{"compound": "PdTeSe", "space_group": "P3m1", "system": "3 + 3 superlattice", "method": "r2SCAN+D3(BJ)", "cell volume per atom [Å3/atom]": 22.0}
{"compound": "SnTe", "space_group": "P63/mmc", "method": "DFT (PBEsol)", "cell volume per atom [Å3/atom]": 31.5, "lab value": "SnTe (Fm-3m): volume = 31.55 Å³/atom (diffraction)"}
{"compound": "BaCaO4", "space_group": "Cmme, #67", "system": "2/2 SL", "method": "OFR2", "cell volume per atom [Å3/atom]": 14.2}
{"compound": "Fe4Pt6CoNi", "space_group": "P4/mmm, #123", "system": "1/1 SL", "method": "EAM (force field)", "cell volume per atom [Å3/atom]": 12.8}
{"compound": "NbIr3", "space_group": "P63/mmc, #194", "method": "DFT (PBEsol)", "cell volume per atom [Å3/atom]": 14.6, "lab value": "NbIr3 (Pm-3m): volume = 14.75 Å³/atom (diffraction)"}
{"compound": "TiGeO4", "space_group": "P21, #4", "system": "2/2 SL", "method": "hybrid DFT (HSE06)", "cell volume per atom [Å3/atom]": 19.8}
{"compound": "Cr2CN", "space_group": "C2/m, #12", "system": "2/2 SL", "method": "DFT (r2SCAN)", "cell volume per atom [Å3/atom]": 8.2}
{"compound": "NbCoSi", "space_group": "F-43m, #216", "method": "DFT (LDA)", "cell volume per atom [Å3/atom]": 14.1}
{"compound": "CaF2-type PtAl2", "method": "EAM (force field)", "cell volume per atom [Å3/atom]": 16.9, "lab value": "volume = 17.20 Å³/atom (diffraction)"}
{"compound": "LiBa2CuO4", "space_group": "P4/mmm, #123", "method": "SevenNet-l3i5 (machine-learned potential)", "cell volume per atom [Å3/atom]": 15.9}
{"compound": "Rb2InGaAs2H2", "space_group": "P3m1", "system": "1 + 1 superlattice", "method": "hybrid DFT (HSE06)", "cell volume per atom [Å3/atom]": 25.0}
{"compound": "Tl2K2SeS", "space_group": "Pmc21, #26", "system": "1/1 SL", "method": "DFT (PBEsol)", "cell volume per atom [Å3/atom]": 30.3}
{"compound": "Li2MnBr2Cl2", "space_group": "Pmm2, #25", "system": "2/2 SL", "method": "DFT (PBEsol)", "cell volume per atom [Å3/atom]": 21.0}
{"compound": "K2NbCl2Br4", "space_group": "C2/m", "method": "DFT (r2SCAN)", "cell volume per atom [Å3/atom]": 30.3}
{"compound": "BaSi2", "space_group": "P6/mmm, #191", "method": "optPBE-vdW", "cell volume per atom [Å3/atom]": 25.8, "lab value": "volume = 26.87 Å³/atom (diffraction)"}
{"compound": "Ga2In2PAs3", "space_group": "Pmm2, #25", "method": "DFT (PBEsol)", "cell volume per atom [Å3/atom]": 24.6}
{"compound": "Re2S2TeSe", "space_group": "P-4m2, #115", "system": "2/2 SL", "method": "DFT (PBEsol)", "cell volume per atom [Å3/atom]": 19.8}
{"compound": "Mo2SiP", "space_group": "P21/c", "system": "2 + 2 superlattice", "method": "hybrid DFT (HSE06)", "cell volume per atom [Å3/atom]": 14.4}
{"compound": "AuAlSn", "space_group": "P42/mmc", "system": "1 + 1 superlattice", "method": "vdW-DF3-opt2", "cell volume per atom [Å3/atom]": 22.2}
{"compound": "FrKAu2Te2", "space_group": "P-3m1, #164", "method": "DFT (PBEsol)", "cell volume per atom [Å3/atom]": 33.5}
{"compound": "ZnCdS2", "space_group": "P4/mmm, #123", "system": "1/1 SL", "method": "SevenNet-l3i5 (machine-learned potential)", "cell volume per atom [Å3/atom]": 19.0}
{"compound": "CoPdSi2", "space_group": "P21/m", "system": "1 + 1 superlattice", "method": "hybrid DFT (HSE06)", "cell volume per atom [Å3/atom]": 12.9}
{"compound": "chalcopyrite MgSiAs2", "space_group": "I-42d", "method": "DFT (r2SCAN)", "cell volume per atom [Å3/atom]": 23.4}
{"compound": "ScCoBC", "space_group": "Pmm2", "system": "2 + 2 superlattice", "method": "HISS", "cell volume per atom [Å3/atom]": 10.9}
{"compound": "HfZrRu2N4", "space_group": "P2/m", "method": "DFT (r2SCAN)", "cell volume per atom [Å3/atom]": 10.5}
{"compound": "BeAl2Te4", "space_group": "I-4, #82", "method": "DFT (r2SCAN)", "cell volume per atom [Å3/atom]": 29.2}
{"compound": "LaYCd6", "space_group": "P4/mmm, #123", "system": "1/1 SL", "method": "hybrid DFT (HSE06)", "cell volume per atom [Å3/atom]": 24.2}
{"compound": "BaMgSbH", "space_group": "P4/nmm, #129", "method": "SOGGA", "cell volume per atom [Å3/atom]": 23.9}
{"compound": "K2Al2SeS3", "space_group": "Cm", "method": "DFT (r2SCAN)", "cell volume per atom [Å3/atom]": 21.3}
{"compound": "In2NbVO8", "space_group": "Amm2, #38", "system": "1/1 SL", "method": "PET-OMAD-S (machine-learned potential)", "cell volume per atom [Å3/atom]": 14.2}
{"compound": "SrLaAu4Sn4", "space_group": "P4/nmm", "system": "2 + 2 superlattice", "method": "DFT (PBEsol)", "cell volume per atom [Å3/atom]": 24.2}
{"compound": "B2 PdAl", "space_group": "Pm-3m, #221", "method": "EAM (force field)", "cell volume per atom [Å3/atom]": 16.1}